Simulation summary

Sc4InBiN2 [P-6m2], (11-20) surface, 6.6 Å film by r²SCAN → work function Φ 3.38 eV
Cr3Si-type Nb3Pt, Zn atom occupying a Pt lattice site, 1 of 8 replaced by HSE06 → substitution energy 1.48 eV
ScAgGe [P-62m, no. 189] by r²SCAN → calculated density 6.791 g/cc, mean NN distance 2.703 Å, a 6.882 Å, lattice constant c 4.033 Å, mean nearest-neighbour (NN) distance of silver for a coordination number of 12 2.961 Å [observed: a = 6.865 Å (Guinier powder X-ray diffraction)]
SrRuNiSi2 [I-4m2, no. 119], Pd atom occupying a Ni lattice site, 1 of 5 replaced by HSE12s → mean density of states in a window of roughly ±0.4 eV centred on E_F 0.265 states/eV per atom
ZrVSi2O7 [C2, no. 5], neutral O monovacancy (site 2 of 4), supercell size: 33 atoms by PBEsol → maximum host-atom displacement 0.276 Å
HgGeF6 [R-3, no. 148], In atom occupying a Hg lattice site, 1 of 4 replaced by r²SCAN → a 5.125 Å, lattice constant c 14.28 Å, mean dopant–neighbour distance over the 6 closest atoms 2.110 Å
VRu4Ge3(100) surface [I4/mmm, no. 139], 10.6-Å-thick slab by r2SCAN+D3(BJ)-ATM → calculated band gap E_g 0.00 eV
CdC4N2H4Cl2 [C2/m, no. 12], Te atom occupying a Cl lattice site, 1 of 4 replaced by HSE06 → calculated gap between the highest occupied and lowest unoccupied levels 1.336 eV, total magnetic moment per cell 1 μB, largest on-site spin moment 0.613 μB
RuIr4(110) surface [I4/m, no. 87], 8.5-Å-thick slab by HSE06 (remark: doubtful: it includes the strain energy of another functional's geometry) → γ_surf 3.66 J/m^2
Ba2Pd4Sn3Bi [P-4m2] by BEEF-vdW → mean density of states in a window of roughly ±0.4 eV centred on E_F 0.528 states/eV per atom
PdPt3Te5Se3 [R3, no. 146] by LDA → energy relative to the composition-weighted average of PdPt3Se8 and PdPt3Te8 in their R-3 forms 7.090 meV atom⁻¹, Poisson's ratio (Hill) 0.366, longitudinal sound speed in the polycrystalline material 4.009 km/s, shear sound speed (polycrystalline) 1.845 km/s, Debye temperature from elastic constants 222.1 K
RuNi2Ga3(101) surface [P4/mmm, no. 123], 8.4-Å-thick slab by r²SCAN → calculated band gap E_g 0.00 eV